Simulation summary

Q: What does revTPSS give for Re2P (Pnma)?
A: The volume per atom is 13.4 Å³/atom.
Measurements on it find a volume of 13.62 Å³/atom (diffraction).